Computed values

## Sc6IrO12 [R-3, rhombohedral], temperature: 300
Boltzmann equation in the hybrid HSE06 results
remark: without scattering by spins
orientationally averaged κph at T = 300 K from the BTE with HSE06 force constants: 6.48 W/m·K
lattice contribution to the thermal conductivity at 300 K, minimized over direction (Boltzmann equation, HSE06 hybrid functional): 5.98 W/m·K
lattice thermal conductivity anisotropy ratio κ_max/κ_min at 300 K (BTE, HSE06): 1.25

## Y2CoRu3Si4 [P-4m2], (001) surface, no spin
DFT-r2SCAN results
surface energy: 1.69 J/m²

## strontium hydroxide chloride(10-13) surface [P63mc, hexagonal]
r2SCAN+rVV10 results
surface energy: 0.58 J/m²

## ZrGe2O6 [P-31m, trigonal]
DFT-r2SCAN results
κL along a at 300 K (BTE, r2SCAN): 17.77 W/m·K
κL along b at 300 K (r2SCAN, phonon BTE): 17.77 W/m·K
c-axis lattice thermal conductivity at 300 K from the Boltzmann transport equation with r2SCAN: 15.95 W/m·K
phonon mean free path at which the normalized cumulative κL reaches 0.5 (BTE with r2SCAN, T = 300 K): 54.2 nm
κL (avg., isotopically pure, 300 K, r2SCAN-BTE): 17.59 W/m·K
four-phonon scattering fraction for heat-carrying modes at 300 K from the Boltzmann transport equation with r2SCAN: 2.3 %

## indium(III) phosphate [Pnma, orthorhombic]
HSE06, of the electrons alone, at long wavelengths results
optical anisotropy Δn: 0.016
RI: 1.703
measured: InPO4 (orthorhombic, Cmcm): refractive index = 1.618 (middle principal value)

## Rb3FeO3 [C2/m, monoclinic]
r2SCAN+U results
highest Γ-point phonon frequency without LO–TO splitting: 633 cm^-1

## Dy2Co5B4 [Fmmm, orthorhombic]
DFT-r2SCAN results
ΔEf: -0.48 eV/atom

## Ta5W [C2/m, monoclinic]
r2SCAN+rVV10 results
density ρ: 17.23 g/cm3
formation energy with respect to competing phases: 9 meV atom⁻¹
energy of cohesion: 8.38 eV/atom
Fermi-level density of states: 1.02 per eV per atom

## BaCaSn [Pnma, orthorhombic]
phonons at Γ and the response to a field (r2SCAN) results
static permittivity entered in the AMSET transport calculation: 26.0
effective polar-optical-phonon (POP) energy: 15 meV

## Mg4CuIn [I422, tetragonal]
DFT-r2SCAN results
ΔEf: -0.04 eV/atom

## SrAg2In5 [Immm, orthorhombic]
r2SCAN, with independent particles results
optical constant k of the film at 365 nm: 3.28
refractive index n of the film at 365 nm: 1.30

## CrB-type niobium monoboride
DFT-r2SCAN results
r2SCAN square-wire resistivity ρ (w = 8 nm, T = 300 K, any SOC correction included): 24.0 micro-ohm cm
Drude momentum relaxation time of electrons at 300 K in r2SCAN, with any spin-orbit coupling correction included: 21.0 fs
phonon-limited resistivity at 77 K from the Ziman formula (r2SCAN, including any spin-orbit correction): 0.62 micro-ohm cm
plasma frequency ωp (r²SCAN, with any spin-orbit correction): 4.90 eV
phonon-limited TCR at 300 K (r2SCAN, including any SOC correction): 0.455 % per K
ρ_max/ρ_min over directions (r2SCAN, SOC-corrected where applicable): 1.53

## Ruddlesden-Popper barium orthostannate
perturbation theory (r2SCAN) results
ε∞ used in AMSET: 4.0

## ScSnH [Pnma, orthorhombic], temperature: 300
DFT-r2SCAN results
four-phonon scattering fraction for heat-carrying modes at 300 K from the Boltzmann transport equation with r2SCAN: 7.0 %
phonon mean free path at which the normalized cumulative κL reaches 0.5 (BTE with r2SCAN, T = 300 K): 11.7 nm

## erbium(III) chloride [P63/mmc, hexagonal]
r2SCAN+rVV10 results
ΔEf: -2.58 eV/atom
measured: ErCl3 (C2/m): formation enthalpy = -998.7 kJ/mol (298 K)

## BaSr4O5 [C2/m, monoclinic]
DFT-r2SCAN results
magnetization M: 0.00 μB per atom

## ZrIr [Cmcm, orthorhombic]
DFT-r2SCAN results
density ρ: 12.86 g/cm3
formation energy with respect to competing phases: -124 meV atom⁻¹
energy of cohesion: 7.36 eV/atom
Fermi-level density of states: 0.33 per eV per atom

## PbAl4O7 [C2/c, monoclinic]
DFT-r2SCAN results
magnetization M: 0.00 μB per atom

## AgBiP2Se6 [R-3, rhombohedral]
HSE06 with spin-orbit coupling results
theoretical bandgap: 1.59 eV
measured: band gap = 1.44 eV (single crystal, optical transmission)

## In2BiP [I-42d, tetragonal]
r2SCANh results
density ρ: 6.26 g/cm3
formation energy with respect to competing phases: 43 meV atom⁻¹

## Cu2ZnSiTe4 [I-4], temperature: 600, bands: hse06, carriers: electrons, doping: 19
r2SCAN's bands fitted to HSE06's (with spin-orbit coupling) results
electronic band gap used (HSE06 hybrid functional, spin-orbit effects included): 1.09 eV

## NaCrW2O8 [P2/c, monoclinic]
r2SCAN+U results
magnetization M: 0.00 μB per atom

## MgZn3O4 [Pmn21, orthorhombic]
DFT-HSE06 results
magnetization M: 0.00 μB per atom

## LiTi4O8 [Cm, monoclinic]
DFT-r2SCAN results
rigidity modulus: 67 GPa
tensile modulus: 180 GPa